DFT results

formula & space group & system & experiment & theory & remark & result \\
\hline
W2Ta3 & Fmmm & - & - & EAM (force field) & - & V/N 17.0 Å³/atom \\
MgLu$_2$O$_4$ & I4/mmm & - & - & rSCAN & doubtful: it includes the strain energy of another functional's geometry & E$_{form}$ -3.37 eV/atom \\
MoN (molybdenum mononitride) & P6$_3$/mmc & - & MoN (P63mc): volume 10.01 Å³/atom (diffraction) & PBEsol & - & V/N 9.8 Å³/atom \\
Hf$_3$ZrN$_4$ & Imm2 & - & - & PBE & - & D(E) averaged from about 0.2 eV below to about 0.2 eV above E$_F$ 0.252 states/eV per atom \\
rock-salt NaCl & - & 2 GPa & NaCl (cubic, Fm-3m) at ambient pressure: band gap 8.8 eV & r2SCAN & - & computed E$_g$ (direct) 6.328 eV \\
Tm$_3$Co$_3$Bi$_4$ & I$\bar{4}$3d & - & - & PBE & - & E$_{form}$ -0.31 eV/atom \\
rhombohedral germanium monotelluride & - & (0001) plane strained biaxially by -1.6% & - & GW (G0W0 from PBE) & - & computed E$_g$ (direct) 0.468 eV \\
GaAl$_7$N$_8$ & Pmm2 & - & - & PBEsol & - & V/N 10.6 Å³/atom \\
Ta$_4$Co$_2$B & Fd$\bar{3}$m & - & - & PBE & - & V/N 14.5 Å³/atom \\
HfSnS$_4$ & P$\bar{3}$m1 & - & - & optB88-vdW & - & V/N 22.9 Å³/atom \\
Hf1 Mo2 N4 W1 & P3m1, trigonal & pressure: 2.5 GPa & - & PBEsol & - & D(E) averaged from about 0.2 eV below to about 0.2 eV above E$_F$ 0.353 states/eV per atom \\
Si$_2$CO$_6$ & C2 & - & - & LDA & - & electron effective mass 0.54 m0 \\